Simulation summary

Sb substituting for Mg in Mg2CdZn2Te5 [I-4m2] (1 in 6) was studied in r2SCAN meta-GGA, where its lattice parameter a equals 4.462 Å, its c equals 32.74 Å and its relative variation of the volume per atom equals 2.133 %.
Within PET-OMat-S+D3(BJ) (machine-learned potential), a neutral Hf-site vacancy (V$_{Hf}$) (next to 3 Se and 3 Te) in Hf$_4$Se$_5$Te$_3$ [Pm] (pure-element reservoirs, 24-atom supercell) is found to have a formation energy E$_f$ of 5.3 eV.
Within PBEsol+SOC, intermetallic TiAgIn(100) [C2/m] (14.3 Å slab) is found to have an average DOS within approximately ±0.2 eV of the Fermi level of 0.850 states/eV per atom, a highest spin moment of any atom of 0.714 μB and a maximum absolute m$_{orb}$ over all atomic sites of 0.008 μB.
the molybdenum cobalt nickel silicide Mo$_2$Co$_3$NiSi$_6$ [Pm] was studied in DFT (PBEsol), where its formation enthalpy equals -0.4 eV per atom.
Within r²SCAN+SOC, a neutral Y-site vacancy (V$_{Y}$) in intermetallic Y$_3$Rh$_3$In$_2$ [P6$_3$/mcm] (pure-element reservoirs, 32-atom supercell) (remark: doubtful: it includes the strain energy of another functional's geometry) is found to have a formation energy E$_f$ of 3.4 eV.
A neutral Ag self-interstitial (Ag$_{i}$) in intermetallic Au$_4$Ag [I4/mmm] (simulation box of 25 atoms) was studied in r2SCAN meta-GGA, where its largest atomic shift in the host crystal equals 1.220 Å.
Experiment gives undoped NiMoO4 (P2/c) a band gap of 1.7 eV (polycrystal, 295 K, optical reflectance edge). Mo-site La (La$_{Mo}$) in wolframite-type nickel molybdate [P2/c] (1/4 substitution) was studied in HSEsol (remark: not the ground state), where its computed maximum gap around the Fermi energy equals 1.288 eV, its computed ε(lowest unoccupied) − ε(highest occupied) equals 1.288 eV, its net spin magnetization integrated over the cell equals 5 μB and its highest spin moment of any atom equals 1.720 μB.
A neutral Ga-site vacancy (V$_{Ga}$) (site 1 of 5) in gallium aluminum phosphide Ga$_5$Al$_3$P$_8$ [Cm] (simulation box of 32 atoms) was studied in DFT (PBEsol) (remark: doubtful), where its net spin magnetization integrated over the cell equals 0.444 μB and its highest spin moment of any atom equals 0.138 μB.
Cs$_2$CdGeTe$_4$(100) [I$\bar{4}$2m] (18.0 Å slab) was studied in r2SCAN meta-GGA, where its EA equals 4.1 eV.
Within r2SCAN meta-GGA, a neutral Mo-site vacancy (V$_{Mo}$) in intermetallic Ta$_2$Mo [P$\bar{3}$m1] (supercell of 36 atoms, under tantalum-rich conditions) is found to have a formation energy E$_f$ of 3.5 eV.
The (110) surface of ScHfIrCu [F-43m] (4.5 Å film) was studied in r2SCAN meta-GGA, where its work function equals 3.6 eV.
The (100) surface of CdHgS2 [P-4m2] (6.2 Å film) was studied in DFT-LDA, where its ionization energy equals 5.8 eV.